{"formula": "Y2SeS", "sg": "P4/mmm, no. 123", "xc": "DFT (PBE)", "near-Fermi-level density of states (DOS, window half-width ≈ 0.4 eV) [states/eV per atom]": 0.440}
{"formula": "L10 AuCu", "sg": "P4/mmm", "xc": "r2SCAN meta-GGA", "resistivity–mean free path product in the basal plane [10⁻¹⁶ Ω m²]": 7.758, "ρλ product along [001] [10⁻¹⁶ Ω m²]": 8.965}
{"formula": "BeCdSSe", "sg": "P3m1, no. 156", "case": "(0001) plane strained biaxially by -0.75%", "xc": "GLLB-SC", "calculated minimum direct band gap [eV]": 2.063}
{"formula": "InB3N4", "sg": "P-43m", "xc": "DFT (PBEsol)", "mean atomic volume [Å³ per atom]": 8.0}
{"formula": "Ru2CuNi", "sg": "P3m1, no. 156", "xc": "DFT (PBEsol)", "mean atomic volume [Å³ per atom]": 12.4}
{"formula": "TaTiMo", "sg": "P3m1, no. 156", "xc": "r2SCAN meta-GGA", "bulk modulus [GPa]": 188}
{"formula": "wurtzite GaSb", "sg": "P63mc, no. 186", "xc": "DFT (PBEsol)", "remark": "doubtful: the gap is so narrow that the bands may be crossed or inverted", "calculated minimum direct band gap [eV]": 0.038, "experiment": "GaSb (P63mc): band gap = 0.84 eV (nanostructure, monochromated valence EELS onset)"}
{"formula": "Cd2HgS2Se", "sg": "I-4m2", "xc": "Stillinger-Weber (force field)", "mean atomic volume [Å³ per atom]": 25.8}
{"formula": "LaOs2Si2", "sg": "I4/mmm", "xc": "DFT-LDA", "near-Fermi-level density of states (DOS, window half-width ≈ 0.2 eV) [states/eV per atom]": 0.486}
{"formula": "BAl2PAs2", "sg": "P3m1, no. 156", "xc": "DFT (PBEsol)", "mean atomic volume [Å³ per atom]": 19.0}
{"formula": "GaBP2", "sg": "P3m1", "xc": "MACE-MPA-0+D3(BJ) (machine-learned potential)", "remark": "without LO-TO splitting", "top zone-centre optical mode [cm^-1]": 545}
{"formula": "rock-salt CaO", "case": "P = 20 GPa", "xc": "PBE+D3", "mean atomic volume [Å³ per atom]": 12.1, "experiment": "CaO (Fm-3m) at ambient pressure: volume = 13.95 Å³/atom (298 K, diffraction)"}